Computed values

DyNiSb in F-43m; vdW-DF3-opt2; volume 21 Å³ per atom [measured: volume = 20.92 Å³/atom (diffraction)]